[GGA-PBEsol] HgZn7Se4S4 (Pm), -1% biaxial strain in the (001) plane: directional harmonic mean hole mass ⟨1/m_h*⟩⁻¹ = 0.331 m_0
[PW91] O3SnZn (R3c): m_e* = 0.18 m_0
[GGA-PBEsol] HfS4Zr (Cmmm): enthalpy of formation = -1.5 eV atom⁻¹
[PET-MAD-S 1.6 (machine-learned potential)] BiCuN2 (I-42d): enthalpy of formation = 0.8 eV atom⁻¹
[HSE06@PBE] SnSi3O8 (C2): calculated min. direct gap = 5.289 eV
[r²SCAN] AlAsGa3P2Sb (Amm2) (remark: doubtful): directional harmonic mean hole mass ⟨1/m_h*⟩⁻¹ = 0.294 m_0
[MACE-MPA-0 (machine-learned potential)] Ge4Si4Ti3V (Imm2): compression modulus = 108 GPa
[PET-MAD-S 1.6 (machine-learned potential)] GeSi2N4 (P21/m), -1.2% biaxial strain in the (001) plane: cell volume per atom = 11 Å³ per atom
[RPBE] Ba2TiMnO6 (P4/mmm), on the lattice of Sr2TiMnO6: largest local spin magnetic moment μ_spin = 2.718 μB
[LDA] cubic perovskite O3PbSn: cell volume per atom = 13 Å³ per atom; vs observed: O3PbSn (Fd-3m): volume 15.39 Å³/atom (diffraction)
[WC] HfWCSi (R3m), -1.6% biaxial strain in the (0001) plane: average DOS within approximately ±0.2 eV of the Fermi level = 0.433 states/eV per atom, ⟨v_F⟩ = 3.745 10⁵ m/s
[PBE+D3(BJ)] ScI3 (P-31m): total (electronic + ionic) dielectric constant = 10
[GGA-PBEsol] AsIMg2 (P3m1): a = 4.117 Å, cell length c = 7.182 Å, ρ = 3.944 g/cm³, average nearest-neighbour interatomic distance = 2.694 Å, shortest I–X distance (X in the first shell) = 2.834 Å, maximum first-shell I–neighbour separation r_max = 3.073 Å
[PET-OMat-S (machine-learned potential)] Ge3S2Se (P2/m) (remark: without LO-TO splitting): highest-frequency Γ mode without LO–TO splitting = 221 cm^-1
[r²SCAN] C2MoSiTi2 (P-6m2): cell volume per atom = 12 Å³ per atom
[MACE-MPA-0 (machine-learned potential)] Li2O (Pn-3m) (remark: without LO-TO splitting): highest-frequency Γ mode without LO–TO splitting = 719 cm^-1; vs observed: Li2O (antifluorite, Fm-3m): highest zone-centre phonon 520 cm⁻¹ (powder, Raman spectroscopy)
[GGA-PBE] O6Pb2TiZr (P4mm), -1% biaxial strain in the (001) plane: cell volume per atom = 14 Å³ per atom
[SevenNet-l3i5 (machine-learned potential)] Y2TiAlO6 (P4/mmm) (remark: without LO-TO splitting): highest-frequency Γ mode without LO–TO splitting = 796 cm^-1
[GGA-PBE] MgNb2O9Pb3 (P-3m1) (remark: without LO-TO splitting): highest-frequency Γ mode without LO–TO splitting = 795 cm^-1
[GGA-PBE] GaO7ScSi2 (C2), on the lattice of ScInSi2O7 (remark: doubtful): directional harmonic mean hole mass ⟨1/m_h*⟩⁻¹ = 2.350 m_0
[GGA-PBE] GeNiPt3Si3 (Pm): average DOS within approximately ±0.2 eV of the Fermi level = 0.306 states/eV per atom
[PET-OMAD-S (machine-learned potential)] Hg5Se2Te3 (Cm): enthalpy of formation = -0.2 eV atom⁻¹
[GGA-PBEsol] MoO12W3 (P4), -2% biaxial strain in the (100) plane: strain energy per atom = 6.601 meV atom⁻¹, mean in-plane stress (negative in compression) = -4.193 GPa
[GGA-PBE] C3TaTiW (C2/m): average DOS within approximately ±0.4 eV of the Fermi level = 0.353 states/eV per atom